monoclinic ordered SnS1.5Se0.5 (Cm), isolated sheet, thickness 1 layer / PBEsol+D3 (remark: doubtful) / ionization potential (IP) 6.40 eV
rhombohedral MgZn5S5Se (R3m), neutral Se self-interstitial, 48-atom simulation cell / optB86b-vdW / calculated maximum gap around the Fermi energy 1.264 eV / calculated E_gap (HOMO-LUMO) 1.264 eV
SrO2 (Immm), (001) surface, 9.7 Å film / TASK / ionization potential (IP) 3.10 eV
chalcopyrite-ordered In0.5Ga0.5As, (1 1 0)-oriented surface, film thickness 6.2 Å / HSEsol / calculated direct band gap 1.317 eV [measured: In0.5Ga0.5As (alloy, F-43m): band gap = 0.72 eV (polycrystal, 300 K, direct, n = 5e16 to 2.5e18 cm-3, photoconductivity)]
trigonal In4Al2PAs5 (P3m1), neutral Al antisite on the As site (site 5 of 5), 36-atom simulation cell / HSE06 (remark: doubtful: the moment doesn't fit the electron count, so bands are partly filled on this k-mesh) / calculated E_gap (HOMO-LUMO) 0.000 eV / net magnetic moment of the simulation cell (spin only) 1 μ_B / largest atomic spin magnetic moment 0.082 μ_B
MgHfRh4Zn2 (P4/mmm), neutral Zn vacancy (site 2 of 2), 32-atom cell, from the pure elements / rSCAN (remark: doubtful: it includes the strain energy of another functional's geometry) / defect formation energy 3.05 eV
orthorhombic LaPdIn4 (Cmcm) / PET-OMat-S (machine-learned potential) / bulk modulus K 63 GPa
tetragonal U2Ni2In (P4/mbm), (1 0 0)-oriented surface, film thickness 11.2 Å / BEEF-vdW / electronic density of states near the Fermi level (within about 0.2 eV) 2.246 states/eV per atom / degree of spin polarisation around E_F 60.89 % / largest atomic spin magnetic moment 2.701 μ_B
monoclinic NaBi2NbO6 (P2_1/c), (0 1 0)-oriented surface, film thickness 9.1 Å / HSE06 / calculated band gap E_g 3.30 eV
antiperovskite Ca3SnO, Y-for-Ca substitution, 1/21 substitution / HSE06 / calculated E_gap (HOMO-LUMO) 0.000 eV
Ni5Al (Pmmn) / PBEsol / aggregate compressional wave velocity V_P 6.372 km s⁻¹ / transverse elastic wave velocity in the polycrystal 3.346 km s⁻¹ / elastic Debye temperature θ_D 505.4 K
rhombohedral MgIn2SnO6 (R3), neutral Xe interstitial, vs. pure elements, 40 atoms/cell / GAM / defect formation energy 10.07 eV
monoclinic ordered Li2BaCd2Si0.5Ge1.5 (Cm) / PBEsol / volume per atom 21.9 Å³ per atom
monoclinic ordered Sr0.5Ca2.5Ga2P4 (C2) / PBEsol / directionally averaged hole effective mass (harmonic mean) 0.285 mₑ / Sr3Ga2P4–Ca3Ga2P4 mixing energy (C2/c endmembers as reference) 15.45 meV per atom
SrV3O7 (Pmmn), Al substituting for V (9-fold site), 1 in 12 / PBEsol / net magnetic moment of the simulation cell (spin only) 10 μ_B / largest atomic spin magnetic moment 0.731 μ_B
tetragonal Fe2CuAl3 (P4/mmm) / PBEsol / magnetization M 0.04 μB per atom
orthorhombic Mg2YAg (Cmcm), Hf-for-Y substitution, 1/8 substitution / r2SCAN / energy of substitution 1.57 eV
VPd2, film with its surfaces parallel to the (100) planes, ≈12 Å thick, Pd → Ni substitution at the outermost Pd sites / r2SCAN / calculated band gap E_g 0.00 eV
Ca4Al2N, film with its surfaces parallel to the (110) planes, about 8 Å thick, orientation given in the ordered crystal's axes, with magnesium in place of the outermost calcium / HSE06 / calculated band gap E_g 0.00 eV
hexagonal Pt3In (P6_3/mmc), (0001)-oriented surface, film thickness 11.5 Å / OFR2 / calculated band gap E_g 0.00 eV [measured: bulk Pt3In (Cu3Au type, Pm-3m): band gap = 0 eV (a metal, no gap)]
tetragonal ordered GaAs0.75Sb0.25 (I-42m), Pb-for-Ga substitution, 1/20 substitution / r2SCAN / calculated maximum gap around the Fermi energy 0.332 eV / calculated E_gap (HOMO-LUMO) 0.000 eV [measured: GaAs0.75Sb0.25 (alloy, F-43m): band gap = 1.08 eV (film, 300 K, photoemission)]
Ni (Fm-3m), Hf substituting for Ni, 1 in 27 / OFR2 / electronic density of states near the Fermi level (within about 0.4 eV) 1.342 states/eV per atom / degree of spin polarisation around E_F -61.66 % / largest atomic spin magnetic moment 0.646 μ_B
monoclinic ordered Mg0.5Cd0.5Se (Cm), (0 1 0)-oriented surface, film thickness 6.4 Å / LDA / ionization potential (IP) 6.00 eV
tetragonal NbRu5NiAl5 (I-4m2), neutral Al vacancy defect (site 2 of 3), vs. pure elements, 24 atoms/cell / PET-MAD-S 1.6 (machine-learned potential) / defect formation energy 4.08 eV
monoclinic La5Ir2O12 (C2/m) / HSE12 / electronic density of states near the Fermi level (within about 0.4 eV) 0.140 states/eV per atom
orthorhombic CuSiO3 (Pmma), Ge-for-O substitution (2-fold site), 1/24 substitution / r²SCAN0 (remark: not the ground state) / calculated maximum gap around the Fermi energy 3.134 eV / calculated E_gap (HOMO-LUMO) 3.134 eV / net magnetic moment of the simulation cell (spin only) 8 μ_B / largest atomic spin magnetic moment 0.784 μ_B [measured: undoped CuSiO3 (dehydrated dioptase, R-3): band gap = 3.52 eV (powder, 300 K, UV-VIS reflectance)]
Mn3Co2, film with its surfaces parallel to the (001) planes, ~9 Å thick ({11-21} of the parent hexagonal lattice), outermost Co replaced by Ir / BEEF-vdW (remark: doubtful) / calculated band gap E_g 0.00 eV
Fe2SnBiO6 (R3), neutral Fe vacancy (3-fold site), 40-atom cell, from the pure elements / r2SCAN (remark: not the ground state; doubtful) / defect formation energy 0.86 eV
rhombohedral ordered In0.4Al0.6P0.6Sb0.4 (R3m), (11-20)-oriented surface, film thickness 8.3 Å / HSE06 / calculated band gap E_g 1.50 eV
Ba2VN3 (Cmce), P substituting for N (site 2 of 3), 1 in 12 / r2SCAN / a-axis lattice constant 5.931 Å / b-axis length 11.85 Å / lattice constant c 13.31 Å / average distance from the dopant site to its nearest neighbor 2.265 Å / change in average atomic volume 5.638 %
Mg9Zr3ZnCu23 (P31m) / SG4 / electronic density of states near the Fermi level (within about 0.4 eV) 0.423 states/eV per atom
orthorhombic Fe4PdNi5 (Pmmm), (1 1 0)-oriented surface, film thickness 4.1 Å / LDA / electron work function 4.98 eV